1. copper antimony disulfide [#62]: r2SCAN+rVV10 (remark: has imaginary modes; without LO-TO splitting) highest zone-center phonon 341 cm-1 [observed: CuSbS2 (orthorhombic chalcostibite, Pnma): highest zone-centre phonon 332 cm⁻¹ (film, Raman spectroscopy)]
2. SiTe3 [#62]: r2SCAN+rVV10 (remark: has imaginary modes; without LO-TO splitting) highest zone-center phonon 373 cm-1
3. CoFeF6 [#2]: r2SCAN+U (remark: without LO-TO splitting) highest zone-center phonon 624 cm-1
4. Sr2TaVO6 [#87]: r2SCAN+U (remark: without LO-TO splitting) highest zone-center phonon 839 cm-1
5. Na5InS4 [#11]: r2SCAN (remark: without LO-TO splitting) highest zone-center phonon 314 cm-1
6. perovskite dysprosium manganite: r2SCAN+U (remark: without LO-TO splitting) highest zone-center phonon 625 cm-1 [observed: highest zone-centre phonon 613.5 cm⁻¹ (single crystal, polarized micro-Raman at room temperature)]
7. vanadium(IV) carbonate [#14]: r2SCAN+U (remark: without LO-TO splitting) highest zone-center phonon 1584 cm-1
8. K4BeP2 [#166]: r2SCAN+rVV10 (remark: without LO-TO splitting) highest zone-center phonon 878 cm-1